Compound & Symmetry & System & Theory & Remark & Computed band gap [eV] & measured \\
\hline
lithium metaantimonate (LiSbO$_{3}$) & R$\bar{3}$c & - & r2SCANh & - & 3.69 & - \\
ScCuS$_{2}$ & P$\bar{4}$m2 & keeping the CuInS$_{2}$ lattice & DFT-HSE06 & - & 2.37 & unstrained ScCuS2 (P3m1): band gap = 2.05 eV (powder, diffuse reflection spectroscopy) \\
In$_{3}$AgIr$_{2}$Y$_{3}$ & P$\bar{6}$2m & - & HSE12s & - & 0.00 & - \\
HfSn2Se6 & C2/m & - & MS1 & - & 0.36 & - \\
ZnAuSb & P63mc & - & DFT (LDA) & - & 0.00 & - \\
ordered Ta$_{3}$W$_{0.5}$Mo$_{0.5}$ & Pmmm & - & PBEsol+DMFT & - & 0.00 & - \\
Zr$_{2}$HfN$_{3}$ & P2$_{1}$/m & - & DFT-HSE06 & - & 0.00 & - \\
OsRb$_{3}$O$_{4}$ & I4/mmm & - & SCAN+rVV10 & - & 0.00 & - \\
Ba$_{3}$GeAlSn$_{2}$ & Imm2 & under uniaxial strain of -1.5% in the [100] direction & HISS & - & 0.00 & - \\
silicon mononitride (SiN) & Pnnm & - & evGW0@r2SCAN & - & 3.33 & - \\
Pd$_{2}$NpSi$_{2}$ & I4/mmm & - & DFT-HSE06 & - & 0.00 & - \\
Ag2O & Fd-3m & - & optB88-vdW & - & 0.88 & Ag2O (Pn-3m): band gap = 1.2 eV (300 K) \\
ordered Cd$_{0.125}$Zn$_{0.875}$O & P3m1 & (11$\bar{2}$0) plane strained biaxially by +2%, remaining dimensions unchanged & SOGGA & doubtful: the gap is so narrow that the bands may be crossed or inverted & 0.12 & - \\
C$_{18}$H$_{10}$S$_{2}$ & P2$_{1}$/c & - & rVV10 & - & 2.13 & - \\
Mo3SSe5 & Cm & - & rev-vdW-DF2 & - & 0.81 & - \\
ZnHg$_{2}$Mg$_{2}$Se$_{5}$ & R3m & - & LMBJ & - & 1.06 & - \\